V3Se4 (No. 176) by r2SCAN → volume 21.4 Å³ per atom; vs observed: V3Se4 (C2/m): volume 18.24 Å³/atom (diffraction)
Mn2VGa (No. 225) by r2SCAN → shear modulus 67 GPa, Young's modulus 166 GPa
Co2Pd3Be4 (I4/mmm) by r2SCAN → bulk modulus 178 GPa
Ba2FeCrO5 (Pmc21) by r2SCAN+U → volume 15.6 Å³ per atom